DFT results

orthorhombic Cs4Ba3SrAs2Sb2 (#42) by HSE06 hybrid DFT => calculated band gap 1.47 eV
tetragonal Ca2CuIn (#123) by r2SCAN meta-GGA => electronic density of states near the Fermi level (within about 0.2 eV) 0.649 states/eV per atom, direction-averaged Drude plasma frequency 5.486 eV, ω_p (basal plane) 5.913 eV, intraband plasma frequency ω_p (E ∥ c) 4.513 eV, ρ_0λ averaged over transport directions 12.21 10⁻¹⁶ Ω m², in-plane ρλ product 11.64 10⁻¹⁶ Ω m²
K2AcLaO4 (P2/m) by HSE06 hybrid DFT (remark: doubtful: it includes the strain energy of another functional's geometry) => formation energy from the elements -2.69 eV per atom
hexagonal Cu6AuAl (#187) by rMS-RPBEl => cell volume per atom 12.6 Å³ per atom
orthorhombic CdHg2Se2Te (#44) by HSE06 hybrid DFT (remark: doubtful: the gap is so narrow that the bands may be inverted) => m_e* 0.03 m0
orthorhombic Ta2HfMoP4 (#25) by MACE-MPA-0 (machine-learned potential) => bulk modulus 180 GPa
trigonal Ag2TeF6 (#162) by DD-RSH-CAM => calculated minimum direct band gap 5.790 eV
orthorhombic TiGe (#62) by v2-sregTM => electronic density of states near the Fermi level (within about 0.2 eV) 0.309 states/eV per atom
L12 PtNi3 (Pm-3m), +2% biaxial strain in the (110) plane by r2SCAN meta-GGA => ρ_calc 12.64 g cm⁻³, average nearest-neighbor distance 2.525 Å, min. Pt–1NN distance 2.525 Å, longest Pt bond length in the first coordination shell 2.613 Å, strain component in the direction normal to (110) -1.421 %
Pb2MgSnTe4 (P2/m) by r2SCAN meta-GGA (remark: without LO-TO splitting) => highest-frequency Γ mode without LO–TO splitting 160 1/cm
hexagonal BaLaZn4 (#191) by DFT (PBEsol) => out-of-plane (c-axis) ρλ product 36.99 10⁻¹⁶ Ω m²
tetragonal Ba3In2O6 (#139), -1% uniaxial deformation along [110] by r2SCAN meta-GGA => cell volume per atom 17.3 Å³ per atom; vs experiment: unstrained Ba3In2O6 (I4/mmm): volume = 17.33 Å³/atom (diffraction)
orthorhombic Ba2PtZnSb2 (#38) by vdW-DF2 => cell volume per atom 34.2 Å³ per atom
t-zirconia, uniaxial ε_[100] = +3%, ε_⊥ = 0 by r2SCAN meta-GGA => energy relative to the unstrained structure 10.81 meV/atom, σ_uniaxial (tensile > 0) 10.31 GPa
trigonal Ga2TeS (#164), +4.5% shear deformation between [1-100] and [0001] by HSEsol => calculated band gap 1.41 eV
trigonal CaBi2O6 (#162), under biaxial strain of +1% in the (0001) plane by BLYP+D3(BJ) (remark: doubtful: it relaxed to a cell whose proportions differ from the given one's by over 8%; without LO-TO splitting) => highest-frequency Γ mode without LO–TO splitting 520 1/cm
MnGa12 (Im-3) by HSE06 hybrid DFT => calculated band gap 0.00 eV
RhScAl2S6 (R-3) by r2SCAN meta-GGA => formation energy from the elements -1.25 eV per atom
tetragonal MgZnC4N4S4 (#82) by DFT (PBEsol) (remark: doubtful) => m_e* 4.80 m0
tetragonal Ag2AsPN4 (#82) by r²SCAN+D3(BJ)-ATM => mean clamped-ion dielectric constant 5.978, long-wavelength index of refraction (isotropic average) 2.445
A15 Mo3Pt by HSE06 hybrid DFT => cell volume per atom 15.2 Å³ per atom; vs experiment: volume = 15.50 Å³/atom (diffraction)
tetragonal Rb2Ca2SbBi (#99), -3% uniaxial deformation along [100] by SevenNet-0 (machine-learned potential) => energy relative to the unstrained structure 1.983 meV/atom, σ_uniaxial (tensile > 0) -0.471 GPa
8H-silicon carbide, under 6 GPa by HISS => calculated band gap 3.18 eV; vs experiment: SiC (8-layer polytype, P63mc) at ambient pressure: band gap = 2.8 eV (optical)
rhombohedral Mg3ZnSi2S8 (#166) by r2SCAN meta-GGA => m_e* 0.24 m0